Calculated properties

In3GaSe3S, sheet by revTPSS (remark: doubtful) -> electron affinity χ 4.42 eV
Ge3SSeTe (space group P3m1), (11-20) surface, 4.0 Å film by LDA -> electron affinity χ 4.16 eV
BN, two-dimensional (2D) nanosheet by SCAN -> electron affinity χ 0.84 eV
ZnSiO3 (space group C2/m), (100) surface, 19.9 Å film by GGA-PBE -> electron affinity χ 4.97 eV
ordered Si0.5Ge0.25Sn0.25(11-20) surface (space group R3m), 4.1 Å film with H-terminated surfaces by LDA -> electron affinity χ 2.94 eV
2H-MoTe2 (space group P6_3/mmc), two-dimensional (2D) nanosheet, 2 monolayers by r2SCAN+rVV10 -> electron affinity χ 3.91 eV [measured: MoTe2 (P63/mmc): electron affinity = 4.14 eV (film, 5.6 nm, UPS valence edge combined with the Tauc gap)]
Ge2Sb2Se5(010) surface (space group Cm), 5.6 Å thick film by LDA -> electron affinity χ 3.86 eV
MoSSe (space group P6_3mc), two-dimensional (2D) nanosheet, number of layers: 1 by r²SCAN (remark: doubtful) -> electron affinity χ 4.46 eV
WO2F2 (space group Pmc2_1), two-dimensional (2D) nanosheet, 2 monolayers by rev-vdW-DF2 -> electron affinity χ 6.91 eV
LiBiSeTe(100) surface (space group Pmn2_1), 8.9 Å thick film by SCAN -> electron affinity χ 4.35 eV
NaLiAl2O4(010) surface (space group C2/m), 4.3 Å thick film by GGA-PBE -> electron affinity χ 2.48 eV
ordered AlSe0.5S0.5, neutral Se vacancy (V_Se) in a sheet, 36 atoms per supercell by HSE03 (remark: doubtful) -> electron affinity χ 4.20 eV
matlockite-type BiOI, two-dimensional (2D) nanosheet, 3 monolayers by revPBE+D3(BJ) -> electron affinity χ 4.92 eV
ordered Sn0.5Ge0.25Si0.25(110) surface (space group C2/m), 12.2 Å film with H-terminated surfaces by GGA-PBE -> electron affinity χ 3.99 eV
PbSnSeTe (space group R3m), (11-20) surface, 8.9 Å film by HSE06@PBE -> electron affinity χ 3.63 eV
orthorhombic PdS2 (space group Pbca), sheet, 1 layer by rVV10 -> electron affinity χ 4.37 eV